Relaxed structures from a DFT study of interstitial C in GeTe (R3m)

They can include metastable forms and reference structures, such as a clean host or a free molecule. Learned potentials proposed many of the starting structures, and made any amorphous part.

A periodic cell (CGe25Te25, charge -4), relaxed in r2SCAN+rVV10 with forces of up to 0.16 eV/Å left:
51
Lattice="0 0 -10.8076 10.4285 6.0209 -3.6025 0 -12.0418 -3.6025" pbc="T T T"
Te 10.32 -3.676 -16.404
Ge 10.384 -1.241 -14.675
Ge 8.306 -4.596 -14.648
Te 2.059 -6.048 -12.878
Te 6.178 -6.041 -12.78
Te 4.173 -2.399 -12.848
Te 8.334 -2.277 -12.782
Te 6.229 1.194 -12.777
Te 10.413 1.238 -12.833
Te 8.357 4.817 -12.029
Ge 4.176 -7.223 -11.102
Ge 4.313 -0.004 -11.14
Ge 8.355 0.03 -11.056
Ge 6.147 -3.557 -11.032
Ge 2.184 -3.627 -10.935
Ge 6.108 3.523 -10.867
Te 8.362 -4.788 -9.423
Te 2.072 -8.421 -9.256
Te 4.112 -4.808 -9.275
Te 6.225 -1.223 -9.278
Te 1.975 -1.275 -9.202
Te 8.29 2.341 -9.177
Te 4.068 2.34 -9.132
Ge 6.767 -6.199 -7.601
Ge 0.094 -9.63 -7.514
Ge 4.119 -2.434 -7.472
Ge 6.268 1.198 -7.496
Ge 8.334 4.804 -7.472
Ge 2.027 -5.973 -7.427
Ge 0.178 -2.56 -7.441
Ge 8.387 -2.326 -7.334
Ge 2.069 1.186 -7.331
Te 6.186 3.569 -5.763
Te 8.33 -0.062 -5.673
Te 4.177 -0.02 -5.65
Te 0.012 -7.237 -5.645
Te 4.15 -7.249 -5.569
Te 2.201 -3.69 -5.576
Te 6.282 -3.654 -5.63
Te 0.016 0.003 -5.56
Ge 8.448 2.933 -3.999
Ge 10.092 5.824 -3.953
Ge 2.158 -8.315 -3.934
Ge 2.141 -1.131 -3.911
Ge 0.002 -4.946 -3.824
Ge 4.208 -4.829 -3.849
Ge 6.274 -1.287 -3.826
Ge 4.048 2.337 -3.779
C 8.4 4.846 -3.338
Te 0.042 -2.409 -2.212
Te 2.085 1.197 -2.138

A periodic cell (CGe25Te25, charge -3, atomic moments summing to 0.5 μB), relaxed in r2SCAN+rVV10 with forces of up to 0.17 eV/Å left:
51
Lattice="0 0 -10.8076 10.4285 6.0209 -3.6025 0 -12.0418 -3.6025" pbc="T T T"
Te 10.315 -3.688 -16.378
Ge 10.395 -1.245 -14.719
Ge 8.324 -4.603 -14.64
Te 2.037 -6.07 -12.848
Te 6.178 -6.05 -12.756
Te 4.155 -2.401 -12.823
Te 8.307 -2.291 -12.762
Te 10.391 1.229 -12.792
Te 6.221 1.191 -12.75
Te 8.351 4.814 -12.032
Ge 4.305 0.018 -11.159
Ge 4.197 -7.23 -11.105
Ge 8.365 0.049 -11.1
Ge 2.208 -3.624 -10.98
Ge 6.172 -3.558 -11.043
Ge 6.108 3.523 -10.868
Te 8.367 -4.786 -9.41
Te 4.099 -4.812 -9.272
Te 2.071 -8.43 -9.241
Te 1.964 -1.275 -9.18
Te 6.194 -1.233 -9.244
Te 8.286 2.344 -9.155
Te 4.065 2.338 -9.121
Ge 6.783 -6.202 -7.616
Ge 0.114 -9.637 -7.525
Ge 4.117 -2.423 -7.514
Ge 6.269 1.219 -7.502
Ge 8.347 4.813 -7.496
Ge 2.033 -5.958 -7.446
Ge 0.18 -2.538 -7.436
Ge 8.396 -2.303 -7.378
Ge 2.074 1.189 -7.354
Te 8.316 -0.071 -5.668
Te 6.182 3.562 -5.743
Te 0 -7.254 -5.623
Te 2.176 -3.705 -5.553
Te 6.265 -3.67 -5.593
Te 0.013 -0.001 -5.55
Te 4.169 -0.018 -5.635
Te 4.145 -7.259 -5.543
Ge 2.17 -8.331 -3.955
Ge 8.452 2.951 -4.012
Ge 10.103 5.832 -3.953
Ge 4.231 -4.83 -3.894
Ge 2.143 -1.111 -3.916
Ge 0.007 -4.926 -3.835
Ge 6.288 -1.293 -3.846
Ge 4.049 2.337 -3.82
C 8.412 4.854 -3.337
Te 0.042 -2.406 -2.2
Te 2.087 1.198 -2.128

A periodic cell (CGe25Te25, charge +2), relaxed in r2SCAN+rVV10 with forces of up to 0.31 eV/Å left:
51
Lattice="0 0 -10.8076 10.4285 6.0209 -3.6025 0 -12.0418 -3.6025" pbc="T T T"
Ge 8.306 -4.755 -14.446
Ge 8.252 1.694 -14.428
Te 8.299 4.763 -13.37
Te 0.027 -9.605 -12.977
Te 4.158 -2.387 -12.954
Te 4.19 -9.605 -12.922
Te 2.137 -5.99 -12.908
Te 6.283 -5.975 -12.94
Te 8.375 -2.417 -12.945
Te 6.173 1.123 -12.793
Ge 8.449 -7.132 -11.038
Ge 0.039 -7.311 -10.861
Ge 4.092 -7.083 -10.89
Ge 6.197 -3.553 -10.904
Ge 2.021 -3.521 -10.894
Ge 4.147 0.024 -10.834
Ge 8.289 0.012 -10.795
Ge 6.248 3.6 -10.838
Te 0.027 -4.841 -9.376
Te 4.129 -4.712 -9.391
Te 8.372 -4.725 -9.395
Te 0.053 -11.999 -9.333
Te 2.158 -8.376 -9.342
Te 6.253 -1.154 -9.315
Te 2.073 -1.134 -9.314
Te 8.364 2.443 -9.309
Ge 0.004 -9.573 -7.258
Ge 6.107 -5.921 -7.35
Ge 8.323 -2.534 -7.323
Ge 0.037 -2.369 -7.251
Ge 2.153 1.22 -7.308
Ge 6.257 1.237 -7.284
Ge 4.152 -9.598 -7.245
Ge 2.092 -6.046 -7.213
Ge 4.136 -2.35 -7.23
Te 2.125 -10.783 -5.772
Te 6.282 -3.609 -5.759
Te 8.385 0.016 -5.784
Te 10.392 3.741 -5.757
Te 0.03 -7.179 -5.712
Te 4.189 -7.166 -5.739
Te 2.097 -3.538 -5.723
Te 4.19 0.048 -5.714
Te 6.467 3.711 -5.722
C 8.315 3.517 -4.385
Ge 2.055 -1.161 -3.752
Ge 0.05 -11.958 -3.734
Ge 2.06 -8.405 -3.665
Ge 4.157 -4.797 -3.627
Ge 0.01 -4.72 -3.644
Ge 6.177 -1.251 -3.603

A periodic cell (CGe50Te50, charge -4), relaxed in r2SCAN+rVV10:
101
Lattice="10.4285 -6.0209 -7.205 0 12.0418 -7.205 10.4285 6.0209 7.205" pbc="T T T"
Ge 12.464 7.163 -10.756
Ge 10.418 3.503 -10.726
Ge 8.311 7.254 -10.644
Te 16.669 9.666 -9.488
Te 10.419 -1.126 -9.28
Te 14.602 6.094 -9.311
Te 4.201 9.704 -9.308
Te 12.463 9.717 -9.298
Te 8.305 2.444 -9.166
Te 6.188 6.057 -9.17
Te 10.466 6.086 -9.173
Te 8.362 9.813 -9.161
Te 12.606 2.444 -9.123
Ge 17.156 11.685 -7.54
Ge 8.398 11.902 -7.265
Ge 10.349 1.157 -7.165
Ge 14.541 1.188 -7.208
Ge 12.492 4.744 -7.173
Ge 10.401 8.383 -7.207
Ge 14.562 8.452 -7.167
Ge 12.515 11.913 -7.209
Ge 12.434 -2.496 -7.117
Ge 8.301 -2.405 -7.142
Ge 8.313 4.723 -7.122
Ge 16.695 4.852 -7.14
Ge 6.232 8.309 -7.15
Ge 2.09 8.392 -7.142
Ge 4.106 11.919 -7.138
C 18.822 10.715 -6.848
Te 16.752 7.456 -5.766
Te 10.336 -3.58 -5.653
Te 12.509 0.081 -5.658
Te 10.435 3.681 -5.658
Te 8.346 7.26 -5.693
Te 12.521 7.308 -5.659
Te 1.954 10.887 -5.706
Te 6.261 10.878 -5.712
Te 14.692 10.901 -5.724
Te 8.313 0.094 -5.614
Te 6.265 3.652 -5.583
Te 14.626 3.73 -5.638
Te 4.159 7.277 -5.643
Te 10.56 10.815 -5.576
Te 18.68 10.845 -4.761
Ge 12.592 9.591 -3.753
Ge 6.285 -1.296 -3.665
Ge 10.312 -1.27 -3.663
Ge 6.272 13.057 -3.664
Ge 14.498 -1.229 -3.637
Ge 4.2 2.289 -3.564
Ge 8.322 2.318 -3.583
Ge 16.616 2.366 -3.647
Ge 14.576 6.072 -3.573
Ge 16.484 9.486 -3.586
Ge 10.502 13.046 -3.632
Ge 12.515 2.334 -3.547
Ge 2.092 5.985 -3.514
Ge 6.249 5.982 -3.51
Ge 10.458 6.026 -3.518
Ge 18.742 6.01 -3.536
Ge 4.149 9.578 -3.545
Ge 8.393 9.577 -3.549
Ge 14.611 13.149 -3.54
Te 10.463 15.685 -2.261
Te 8.374 12.029 -2.156
Te 2.075 1.259 -2.074
Te 14.621 1.276 -2.074
Te 18.766 1.327 -2.149
Te 12.548 4.913 -2.061
Te 16.664 4.924 -2.068
Te 6.268 8.532 -2.051
Te 10.507 8.53 -2.081
Te 12.56 12.06 -2.055
Te 6.316 1.24 -1.998
Te 10.442 1.273 -2.022
Te 4.164 4.879 -2.035
Te 8.355 4.917 -2.029
Te 14.545 8.428 -1.811
Ge 10.073 17.721 -0.287
Ge 8.389 14.788 -0.246
Ge 16.569 7.22 -0.052
Ge 6.277 3.518 0.029
Ge 10.463 3.527 0.022
Ge 8.356 7.177 0.05
Ge 12.607 7.204 0.006
Ge 14.622 10.726 0.041
Ge 14.666 3.521 0.074
Ge 10.446 10.835 0.082
Te 4.146 2.461 1.522
Te 8.378 2.477 1.524
Te 12.558 2.454 1.516
Te 6.266 6.111 1.537
Te 10.447 6.105 1.539
Te 8.348 9.771 1.539
Te 10.356 13.441 1.467
Te 16.744 2.438 1.56
Te 14.63 6.07 1.624
Te 12.517 9.704 1.607
Ge 8.351 4.761 3.394
Ge 12.599 4.789 3.56
Ge 10.506 8.362 3.559

A periodic cell (CGe50Te50, charge -3, atomic moments summing to 0.5 μB), relaxed in r2SCAN+rVV10:
101
Lattice="10.4285 -6.0209 -7.205 0 12.0418 -7.205 10.4285 6.0209 7.205" pbc="T T T"
Ge 10.556 3.519 -10.892
Ge 12.495 7.142 -10.796
Ge 8.367 7.241 -10.66
Te 16.652 9.66 -9.497
Te 10.421 -1.126 -9.319
Te 14.572 6.07 -9.32
Te 4.194 9.714 -9.346
Te 12.493 9.695 -9.337
Te 8.339 2.442 -9.211
Te 6.189 6.063 -9.229
Te 10.487 6.056 -9.209
Te 8.331 9.837 -9.245
Te 12.578 2.428 -9.139
Ge 17.188 11.684 -7.568
Ge 6.33 1.186 -7.263
Ge 14.541 1.187 -7.252
Ge 4.143 11.94 -7.281
Ge 12.445 -2.507 -7.162
Ge 8.348 -2.445 -7.167
Ge 10.455 1.161 -7.228
Ge 8.361 4.722 -7.188
Ge 12.492 4.723 -7.215
Ge 16.699 4.845 -7.165
Ge 6.233 8.308 -7.212
Ge 10.449 8.305 -7.209
Ge 2.103 8.431 -7.21
Ge 14.62 8.41 -7.163
Ge 8.319 11.943 -7.224
Ge 12.598 11.926 -7.165
C 18.861 10.713 -6.896
Te 16.774 7.426 -5.787
Te 1.933 10.886 -5.759
Te 10.355 -3.611 -5.699
Te 8.341 0.09 -5.696
Te 12.508 0.067 -5.691
Te 6.239 3.68 -5.698
Te 10.411 3.655 -5.664
Te 14.615 3.71 -5.683
Te 8.329 7.248 -5.736
Te 4.14 7.289 -5.707
Te 12.514 7.275 -5.694
Te 6.184 10.872 -5.73
Te 10.437 10.869 -5.735
Te 14.682 10.882 -5.707
Te 18.778 10.843 -4.81
Ge 6.306 -1.292 -3.687
Ge 14.546 -1.238 -3.689
Ge 16.624 2.343 -3.688
Ge 6.216 13.069 -3.707
Ge 10.439 13.085 -3.702
Ge 10.416 -1.303 -3.636
Ge 4.172 2.325 -3.619
Ge 8.348 2.335 -3.619
Ge 12.546 2.337 -3.592
Ge 2.073 6.012 -3.576
Ge 6.242 5.992 -3.563
Ge 10.446 5.99 -3.572
Ge 14.613 5.993 -3.587
Ge 18.789 6.006 -3.585
Ge 16.638 9.469 -3.551
Ge 4.13 9.571 -3.602
Ge 8.35 9.589 -3.604
Ge 12.561 9.589 -3.636
Ge 14.623 13.152 -3.607
Te 10.451 15.698 -2.348
Te 18.751 1.312 -2.201
Te 8.322 12.047 -2.222
Te 2.058 1.273 -2.135
Te 6.212 1.271 -2.07
Te 10.424 1.281 -2.109
Te 14.624 1.261 -2.103
Te 4.133 4.898 -2.106
Te 8.325 4.904 -2.079
Te 12.529 4.889 -2.104
Te 16.688 4.897 -2.124
Te 6.233 8.527 -2.109
Te 10.412 8.524 -2.102
Te 12.501 12.102 -2.139
Te 14.475 8.454 -1.963
Ge 8.425 14.793 -0.301
Ge 10.116 17.712 -0.327
Ge 6.22 3.537 -0.031
Ge 10.445 3.538 -0.028
Ge 14.695 3.525 0.03
Ge 8.338 7.177 0
Ge 12.572 7.199 -0.026
Ge 10.419 10.838 -0.001
Ge 14.608 10.763 -0.001
Te 10.357 13.456 1.404
Te 16.747 2.434 1.525
Te 4.117 2.457 1.485
Te 8.321 2.494 1.456
Te 12.548 2.47 1.465
Te 6.233 6.102 1.492
Te 10.407 6.097 1.494
Te 14.608 6.103 1.5
Te 12.467 9.725 1.514
Te 8.337 9.766 1.492
Ge 8.334 4.776 3.367
Ge 12.627 4.813 3.491
Ge 10.5 8.374 3.51

A periodic cell (CGe25Te25, charge -4), relaxed in r2SCAN+rVV10 with forces of up to 0.17 eV/Å left:
51
Lattice="0 0 -10.8076 10.4285 6.0209 -3.6025 0 -12.0418 -3.6025" pbc="T T T"
Te 8.268 -7.256 -16.388
Te 10.352 -3.692 -16.255
Ge 8.216 -4.841 -14.505
Ge 10.372 -1.226 -14.533
Te 8.264 -2.446 -12.905
Te 10.418 1.244 -12.893
Te 6.114 1.258 -12.873
Te 6.225 -6.052 -12.792
Te 4.119 -2.41 -12.794
Te 2.111 -5.993 -12.687
Ge 6.228 -3.623 -11.031
Ge 8.111 0.145 -10.973
Ge 4.134 -7.248 -10.909
Ge 8.354 -7.205 -10.875
Ge 2.038 -3.613 -10.904
Ge 4.19 0.012 -10.874
Ge 6.258 3.54 -10.944
Ge 10.378 3.558 -10.927
Te 10.37 -1.23 -9.989
Te 2.102 -8.447 -9.292
Te 4.215 -4.781 -9.316
Te 10.397 5.889 -9.272
Te 6.229 -8.422 -9.178
Te 8.387 -4.789 -9.242
Te 2.07 -1.22 -9.176
Te 6.3 -1.167 -9.244
Te 4.191 2.368 -9.16
Te 8.299 2.358 -9.198
C 10.346 -1.241 -7.874
Ge 2.192 -5.948 -7.531
Ge 0.003 -9.897 -7.365
Ge 2.15 1.124 -7.363
Ge 6.096 1.202 -7.438
Ge 4.086 -9.639 -7.326
Ge 6.16 -6.132 -7.23
Ge 4.021 -2.417 -7.234
Ge 8.652 -2.219 -7.238
Ge 10.305 0.688 -7.215
Te 4.116 -7.231 -5.666
Te 2.052 -3.642 -5.668
Te 2.014 -10.838 -5.593
Te 4.097 -0.035 -5.584
Te 10.397 3.661 -5.556
Te 6.188 -3.641 -5.499
Te 8.231 -0.01 -5.447
Ge 8.296 2.521 -3.762
Ge 10.338 5.895 -3.835
Ge 4.248 -4.765 -3.744
Ge 6.163 -1.288 -3.693
Ge 2.014 -1.151 -3.736
Ge 1.564 -8.258 -3.609

A periodic cell (CGe25Te25, charge -3, atomic moments summing to 0.5 μB), relaxed in r2SCAN+rVV10 with forces of up to 0.18 eV/Å left:
51
Lattice="0 0 -10.8076 10.4285 6.0209 -3.6025 0 -12.0418 -3.6025" pbc="T T T"
Te 10.374 -3.509 -16.545
Te 8.363 -7.183 -16.448
Ge 6.281 -8.407 -14.557
Ge 8.415 -4.776 -14.459
Te 4.222 -9.557 -12.952
Te 2.085 -5.994 -12.867
Te 6.332 -5.987 -12.857
Te 8.442 -2.398 -12.815
Te 4.149 -2.445 -12.709
Te 6.349 1.271 -12.745
Ge 1.926 -10.67 -11.025
Ge 6.344 -3.642 -10.98
Ge 10.329 -3.557 -11.028
Ge 8.361 0.031 -10.954
Ge 0.057 -7.251 -10.939
Ge 4.185 -7.248 -10.931
Ge 2.014 -3.594 -10.933
Ge 4.164 0.013 -10.946
Ge 8.28 -7.216 -10.848
Te 2.071 -1.203 -9.355
Te 8.446 2.485 -9.362
Te 0.117 -11.964 -9.299
Te 2.129 -8.431 -9.281
Te 4.219 -4.888 -9.341
Te 8.347 -4.805 -9.264
Te 6.336 -1.173 -9.349
Te 0.033 -4.795 -9.242
Ge 6.431 1.321 -7.554
Ge 4.225 -2.606 -7.42
Ge 0.039 -2.368 -7.419
Ge 2.146 -5.957 -7.255
Ge 6.245 -5.934 -7.337
Ge 8.313 -2.362 -7.331
Ge 10.392 1.166 -7.249
Te 4.183 0.024 -6.421
Te 0.051 -7.158 -5.652
Te 2.196 -3.524 -5.696
Te 6.264 -3.55 -5.676
Te 8.354 0.047 -5.728
Te 6.291 3.622 -5.726
Te 4.216 -7.123 -5.609
Te 2.03 -10.812 -5.502
Te 10.414 3.617 -5.546
C 4.133 -0.008 -4.307
Ge 2.086 -8.313 -3.772
Ge 4.158 -4.907 -3.825
Ge 2.438 -0.984 -3.672
Ge 8.468 2.496 -3.733
Ge 10.4 5.974 -3.731
Ge 5.786 -0.993 -3.645
Ge 4.107 1.915 -3.645

A periodic cell (CGe25Te25, charge -3, net moment 1 μB), relaxed in HSE06 with forces of up to 0.10 eV/Å left:
51
Lattice="0 0 -10.8076 10.4285 6.0209 -3.6025 0 -12.0418 -3.6025" pbc="T T T"
Te 10.315 -3.678 -16.359
Ge 10.393 -1.258 -14.817
Ge 8.325 -4.58 -14.644
Te 2.007 -6.086 -12.809
Te 4.163 -2.403 -12.797
Te 6.184 -6.051 -12.738
Te 8.274 -2.318 -12.713
Te 6.228 1.195 -12.712
Te 10.392 1.207 -12.748
Te 8.349 4.815 -12.05
Ge 4.296 0.001 -11.183
Ge 4.23 -7.22 -11.137
Ge 6.175 -3.539 -11.066
Ge 8.378 0.056 -11.134
Ge 2.25 -3.631 -11
Ge 6.117 3.528 -10.886
Te 8.366 -4.792 -9.385
Te 2.068 -8.447 -9.212
Te 4.072 -4.807 -9.249
Te 1.977 -1.278 -9.153
Te 6.166 -1.248 -9.207
Te 4.086 2.354 -9.091
Te 8.285 2.353 -9.134
Ge 6.778 -6.233 -7.624
Ge 4.11 -2.418 -7.611
Ge 0.144 -9.661 -7.547
Ge 2.029 -5.925 -7.461
Ge 6.295 1.247 -7.533
Ge 8.385 4.837 -7.487
Ge 0.202 -2.55 -7.438
Ge 8.415 -2.265 -7.397
Ge 2.116 1.215 -7.363
Te 6.167 3.556 -5.736
Te 0.005 -7.245 -5.593
Te 8.306 -0.098 -5.645
Te 4.153 -0.014 -5.61
Te 4.152 -7.255 -5.508
Te 2.133 -3.726 -5.509
Te 6.246 -3.652 -5.542
Te 0.011 0.001 -5.531
Ge 2.153 -8.329 -3.978
Ge 8.423 2.958 -4.023
Ge 10.048 5.796 -3.987
Ge 0.027 -4.932 -3.861
Ge 4.243 -4.822 -3.93
Ge 6.315 -1.308 -3.856
Ge 2.139 -1.073 -3.944
Ge 4.033 2.323 -3.874
C 8.386 4.836 -3.339
Te 0.036 -2.408 -2.181
Te 2.09 1.201 -2.12

A periodic cell (CGe25Te25, charge +4), relaxed in HSE06 with forces of up to 0.12 eV/Å left:
51
Lattice="0 0 -10.8076 10.4285 6.0209 -3.6025 0 -12.0418 -3.6025" pbc="T T T"
Ge 8.325 -4.801 -14.387
Te 8.427 4.862 -13.425
Te 6.33 1.224 -12.951
Te 0.11 -9.509 -12.94
Te 2.088 -5.987 -12.931
Te 6.29 -6.002 -12.9
Te 4.197 -2.401 -12.915
Te 8.388 -2.401 -12.911
Ge 5.995 -3.591 -10.986
Ge 4.085 -7.23 -10.851
Ge 2.003 -3.595 -10.873
Ge 10.401 -3.736 -10.838
Ge 8.316 -0.063 -10.821
Ge 4.325 0.012 -10.828
Ge 0.733 0.419 -10.81
Ge 6.25 3.608 -10.846
Ge 0.028 -7.185 -10.746
Te 4.126 -4.781 -9.391
Te 4.275 2.465 -9.359
Te 2.1 -8.412 -9.27
Te 0.013 -4.763 -9.324
Te 2.25 -1.173 -9.336
Te 6.289 -1.222 -9.329
Te 8.378 2.424 -9.299
Te 8.466 -5.02 -9.211
Ge 10.316 0.966 -7.382
Ge 8.158 4.709 -7.404
Ge 6.117 -5.963 -7.339
Ge 8.318 -2.492 -7.271
Ge 2.049 -6.014 -7.222
Ge 0.01 -2.436 -7.182
Ge 6.212 1.128 -7.248
Ge 4.22 -2.41 -7.144
Ge 2.099 1.21 -7.142
Te 8.354 -0.061 -5.787
Te 6.192 3.573 -5.757
Te 0.021 -7.209 -5.709
Te 4.226 -7.174 -5.749
Te 2.117 -3.583 -5.705
Te 6.313 -3.632 -5.721
Te 0.045 0.022 -5.668
Te 4.195 0.001 -5.67
Te 10.315 3.814 -5.612
C 9.57 5.522 -4.353
Ge 8.325 2.253 -3.736
Ge 4.417 2.546 -3.732
Ge 2.175 -8.305 -3.622
Ge 4.104 -4.811 -3.615
Ge 1.964 -1.168 -3.635
Ge 6.247 -1.241 -3.618
Te 2.088 1.203 -2.122

A periodic cell (CGe25Te25, charge +1, net moment 1 μB), relaxed in HSE06 with forces of up to 0.17 eV/Å left:
51
Lattice="0 0 -10.8076 10.4285 6.0209 -3.6025 0 -12.0418 -3.6025" pbc="T T T"
Te 10.376 -3.514 -16.497
Te 8.343 -7.158 -16.44
Ge 8.313 -4.926 -14.468
Ge 6.678 -0.968 -14.511
Ge 10.038 -0.969 -14.374
Ge 8.36 1.943 -14.384
Ge 4.072 -4.86 -14.345
Te 4.093 -9.62 -13.028
Te 6.242 -6.037 -12.956
Te 1.978 -6.039 -12.906
Te 4.099 -2.446 -12.871
Te 8.303 -2.426 -12.781
Te 6.22 1.181 -12.788
Ge 6.17 -3.651 -10.879
Ge 10.389 -3.629 -10.852
Ge 2.202 -3.544 -10.933
Ge 4.099 -0.054 -10.883
Ge 8.307 -0.025 -10.918
Ge 10.386 3.627 -10.853
Ge 4.126 -7.312 -10.773
Ge 6.224 3.583 -10.848
Te 8.315 -4.889 -9.43
Te 6.214 -1.225 -9.391
Te 8.366 2.403 -9.354
Te 0.016 -12.015 -9.296
Te 4.161 -4.868 -9.324
Te 2.034 -1.181 -9.324
Te 2.147 -8.455 -9.239
Te 0.077 -4.77 -9.153
Ge 8.294 -2.736 -7.38
Ge 5.949 1.329 -7.383
Ge 4.065 -9.608 -7.26
Ge 2.082 -6.069 -7.254
Ge 4.2 -2.394 -7.322
Ge 8.291 4.668 -7.289
Ge 6.24 -6.026 -7.19
Ge 10.326 -6.022 -7.162
Ge 2.075 1.192 -7.187
Te 8.307 -0.024 -6.469
Te 2.058 -10.84 -5.751
Te 2.136 -3.586 -5.806
Te 6.26 -3.581 -5.752
Te 4.204 -0.005 -5.752
Te 0.008 -7.197 -5.748
Te 4.201 -7.217 -5.694
Te 6.303 3.529 -5.693
Te 10.355 3.539 -5.7
C 8.397 0.019 -4.406
Ge 0.166 -4.721 -3.894
Ge 1.936 -8.399 -3.684
Ge 1.997 -1.272 -3.54

A periodic cell (CGe25Te25, charge +3, net moment 1 μB), relaxed in HSE06 with forces of up to 0.14 eV/Å left:
51
Lattice="0 0 -10.8076 10.4285 6.0209 -3.6025 0 -12.0418 -3.6025" pbc="T T T"
Ge 8.334 1.672 -14.455
Ge 6.238 -8.418 -14.41
Ge 8.313 -4.773 -14.427
Te 8.342 4.774 -13.423
Te 0.018 -9.61 -12.986
Te 4.192 -9.602 -12.95
Te 4.164 -2.39 -12.955
Te 8.366 -2.44 -12.951
Te 2.123 -5.994 -12.906
Te 6.27 -5.981 -12.927
Te 6.244 1.15 -12.933
Ge 8.385 -7.102 -11.026
Ge 0.027 -7.337 -10.856
Ge 4.042 -7.059 -10.92
Ge 2.038 -3.503 -10.905
Ge 6.204 -3.547 -10.88
Ge 2.112 -10.814 -10.849
Ge 4.147 0.018 -10.823
Ge 8.318 0.017 -10.794
Te 2.139 -8.371 -9.352
Te 0.048 -4.853 -9.39
Te 4.12 -4.721 -9.403
Te 8.37 -4.717 -9.392
Te 2.105 -1.125 -9.353
Te 0.041 -12.015 -9.317
Te 6.259 -1.146 -9.333
Te 8.362 2.434 -9.304
Ge 6.113 -5.915 -7.351
Ge 0.007 -9.552 -7.256
Ge 4.167 -9.578 -7.284
Ge 8.316 -2.597 -7.346
Ge 6.237 1.242 -7.261
Ge 2.096 -6.016 -7.181
Ge 0.018 -2.396 -7.206
Ge 4.139 -2.368 -7.224
Ge 10.391 1.312 -7.223
Te 2.144 -10.767 -5.794
Te 4.195 -7.176 -5.76
Te 6.284 -3.614 -5.771
Te 8.357 0.02 -5.765
Te 0.03 -7.162 -5.711
Te 2.099 -3.552 -5.711
Te 4.162 0.024 -5.705
Te 6.497 3.693 -5.684
Te 10.292 3.727 -5.689
C 8.327 3.493 -4.384
Ge 0.097 -11.935 -3.744
Ge 2.062 -8.392 -3.653
Ge 2.096 -1.106 -3.705
Ge 4.136 -4.799 -3.615
Ge 6.192 -1.28 -3.628

A periodic cell (CGe25Te25, charge -4), relaxed in HSE06:
51
Lattice="0 0 -10.8076 10.4285 6.0209 -3.6025 0 -12.0418 -3.6025" pbc="T T T"
Te 10.302 -3.672 -16.381
Ge 8.307 -4.577 -14.654
Ge 10.373 -1.261 -14.689
Te 2.049 -6.053 -12.88
Te 4.185 -2.405 -12.862
Te 6.169 -6.054 -12.77
Te 8.314 -2.291 -12.771
Te 6.221 1.182 -12.752
Te 8.347 4.815 -12.043
Ge 4.323 -0.019 -11.151
Ge 4.198 -7.21 -11.115
Ge 8.372 0.024 -11.062
Ge 6.125 -3.546 -11.023
Ge 2.221 -3.626 -10.93
Ge 6.108 3.521 -10.85
Te 8.37 -4.773 -9.412
Te 4.104 -4.805 -9.264
Te 6.215 -1.227 -9.275
Te 2.075 -8.433 -9.25
Te 0.001 -4.803 -9.227
Te 1.978 -1.292 -9.171
Te 8.274 2.343 -9.168
Te 4.065 2.343 -9.124
Ge 6.786 -6.211 -7.616
Ge 0.122 -9.639 -7.534
Ge 4.099 -2.439 -7.484
Ge 6.29 1.213 -7.516
Ge 8.348 4.816 -7.46
Ge 2.017 -5.956 -7.433
Ge 0.195 -2.567 -7.447
Ge 10.422 1.049 -7.424
Ge 8.401 -2.291 -7.323
Ge 2.079 1.198 -7.325
Te 6.178 3.56 -5.773
Te 0.014 -7.223 -5.651
Te 8.322 -0.071 -5.662
Te 4.166 -0.016 -5.654
Te 4.14 -7.254 -5.553
Te 2.178 -3.707 -5.565
Te 6.272 -3.623 -5.624
Te 0.015 0.003 -5.558
Ge 8.445 2.954 -4.013
Ge 10.076 5.81 -3.96
Ge 2.151 -8.297 -3.947
Ge 4.211 -4.812 -3.859
Ge 2.146 -1.102 -3.934
Ge 6.284 -1.301 -3.829
Ge 4.044 2.325 -3.782
C 8.4 4.845 -3.334
Te 0.052 -2.416 -2.216
Te 2.083 1.2 -2.151

A periodic cell (CGe25Te25, net moment 2 μB), relaxed in HSE06 with forces of up to 0.13 eV/Å left:
51
Lattice="0 0 -10.8076 10.4285 6.0209 -3.6025 0 -12.0418 -3.6025" pbc="T T T"
Te 10.384 -3.624 -16.658
Ge 10.301 -1.254 -14.467
Ge 4.113 -4.933 -14.393
Ge 8.353 -4.882 -14.417
Te 2.056 -6.101 -12.964
Te 6.216 1.095 -13.046
Te 10.387 1.171 -12.957
Te 8.383 4.763 -13.001
Te 6.301 -6.106 -12.948
Te 8.381 -2.513 -12.914
Te 4.127 -2.556 -12.775
Ge 1.868 -10.739 -10.999
Ge 10.343 -3.606 -10.991
Ge 4.166 0.012 -10.95
Ge 4.13 -7.144 -10.902
Ge 2.001 -3.627 -10.866
Ge 8.273 -0.064 -10.897
Ge 6.237 3.545 -10.905
Ge 6.261 -3.661 -10.841
Te 6.33 -8.383 -9.459
Te 2.018 -8.346 -9.423
Te 8.388 -4.85 -9.394
Te 4.188 -4.841 -9.352
Te 6.248 -1.218 -9.374
Te 10.424 -1.249 -9.383
Te 4.189 2.396 -9.42
Te 8.395 2.381 -9.428
Te 2.101 -1.222 -9.349
Ge 6.407 1.333 -7.507
Ge 0.042 -2.453 -7.363
Ge 2.035 -6.072 -7.267
Ge 6.223 -6.029 -7.308
Ge 8.246 -2.432 -7.304
Ge 8.388 4.808 -7.264
Ge 10.323 1.15 -7.205
Ge 4.154 -9.581 -7.074
Ge 4.164 -2.292 -6.651
Te 4.18 0.834 -5.861
Te 0.127 -0.062 -5.771
Te 8.199 -0.055 -5.768
Te 4.197 -7.103 -5.689
Te 2.011 -3.75 -5.681
Te 6.373 -3.748 -5.675
Te 10.414 3.514 -5.672
C 4.163 -1.054 -5.005
Ge 2.471 -1.297 -3.848
Ge 5.805 -1.308 -3.786
Ge 8.434 2.438 -3.821
Ge 2.017 -8.495 -3.732
Te 2.15 1.118 -2.237
Ge 0.018 -0.121 -0.067
